Calculated properties

Mg3Al4Mo(HPO4)4(PO4)4·8H2O (1 0 0) (space group No. 1); DFT (r2SCAN) (remark: perhaps lowered by a distortion); specific surface energy 0.65 J/m²
HfNbC (space group Pmn21); DFT (r2SCAN); compression modulus 208 GPa
ordered Ag2AlBTe0.125S3.875 (space group No. 1); B3LYP; computed VBM–CBM gap 3.13 eV
ordered Ge0.125Si0.875 (1 0 0) (space group No. 215); DFT (r2SCAN) (remark: on (100), next to Si); adsorption energy ΔE_ads of H2 dissociated into neighboring fragments, calculated with r2SCAN -2.04 eV
V7In24AsO56 (space group No. 42); DFT (r2SCAN); total magnetic moment per atom 0.00 μ_B/atom
FeBi2 (space group I4/mcm); DFT (r2SCAN); maximum on-site magnetic moment 3.00 Bohr magnetons; magnetization 0.00 T; abs((N_↑ − N_↓)/(N_↑ + N_↓)) at EF 0.00 %; lowest energy among non-FM spin configurations, referenced to FM -24 meV per magnetic atom
ordered In1.75Al0.25Si2O7 (space group No. 5); r2SCANh; total magnetic moment per atom 0.00 μ_B/atom
V2CdO4 (space group No. 88); r2SCAN+U; maximum on-site magnetic moment 1.54 Bohr magnetons; magnetization 0.00 T; lowest energy among non-FM spin configurations, referenced to FM -1 meV per magnetic atom; vs measured: V2CdO4 (I41/amd): ordered moment 1.19 μB (powder, for V)
GaCdON (space group No. 29), Ga-site Zn; the study of a defect (r2SCAN, along one configuration coordinate); Huang-Rhys factor of the defect 5.3; acceptor-related photoluminescence bandwidth (room temperature) 0.34 eV
inverse Heusler CoMn2Si (1 1 0); DFT (r2SCAN); O adsorption energy (r2SCAN) -1.233 eV
Al2HfGe (1 0 1) (space group No. 139); r2SCAN+rVV10; vacuum work function 4.31 eV
SnGa4Sb2Te (space group No. 82); hybrid DFT (HSE06); computed Eg^dir 0.60 eV; computed band gap in the presence of spin-orbit coupling 0.38 eV
Fe4Cu3LaO12 (3 1 0) (space group No. 204); DFT (r2SCAN); specific surface energy 1.32 J/m²
Ta3Ge (space group No. 86); DFT (LDA); density ρ 15.41 g/cm^3; formation energy with respect to competing phases -24 meV per atom; density of states at the Fermi energy 0.53 per eV per atom; vs measured: Ta3Ge (Fe3P type, I-4): density 14.83 g/cm³ (X-ray density, X-ray powder diffraction)
Fe4GdB (space group No. 191); DFT (r2SCAN); compression modulus 146 GPa
VTiN (space group No. 129); DFT (r2SCAN); mean atomic volume 11.0 Å³/atom
BeCd11Hg12O24 (1 0 -2) (space group No. 12); DFT (r2SCAN); specific surface energy 0.44 J/m²
SnAu6La2 (10-10) (space group No. 164); DFT (r2SCAN); COOH adsorption energy (r2SCAN) -1.16 eV; HCOO adsorption energy (r2SCAN) -2.29 eV; E_ads(COOH) − E_ads(HCOO) (r2SCAN) 1.131 eV
Ce2Ni4Ga3 (space group Cmce); DFT (r2SCAN); E_f -0.50 eV atom⁻¹
Pd28B12O (space group No. 156), no spin; DFT (r2SCAN); E_f -0.19 eV atom⁻¹
AsSe2 (space group No. 5); r2SCAN+rVV10; E_f -0.10 eV atom⁻¹
HgCuTe2 (0 0 1) (space group No. 122); r2SCAN+rVV10; specific surface energy 0.47 J/m²
Lu3Ga5O12 (space group Ia-3d), interstitial Ga; the study of a defect (r2SCAN, against HSE06's band edges, with one trapped carrier's self-interaction removed); E_form (mid-gap Fermi level, growth conditions favoring the defect) 2.10 eV; interstitial formation energy at mid-gap (elemental reference) 2.10 eV
CaGeSe2 (space group R-3m); r2SCAN+rVV10; computed VBM–CBM gap 1.62 eV
Ru4Ti3Si (10-10) (space group No. 166); DFT (r2SCAN); vacuum work function 3.84 eV
Ta7Rh8Sr16SbO48 (space group No. 87); r2SCAN, without spin-orbit coupling, at 300 K; electron DOS mass 1.00 m_0; hole density-of-states effective mass 7.58 m_0
NdRh2GeSi (space group P4/mmm); DFT (r2SCAN) (remark: 4f moments left out); total magnetic moment per atom 0.00 μ_B/atom
Ta8Zn15CaN24 (space group No. 1); r2SCANh; total magnetic moment per atom 0.00 μ_B/atom
Nb2ZnBa3O9 (space group No. 164); PBE0; computed VBM–CBM gap 5.19 eV
ZrHf2N (0 1 0) (space group No. 65); DFT (r2SCAN); vacuum work function 3.52 eV
AgPdTh4 (space group No. 97); DFT (r2SCAN); compression modulus 81 GPa
LaGeS3 (space group No. 14); derived from a search for surface states (r2SCAN+rVV10) (remark: may differ on a face or cut of like energy); bulk bandgap retention at the surface with a semilocal functional 100 %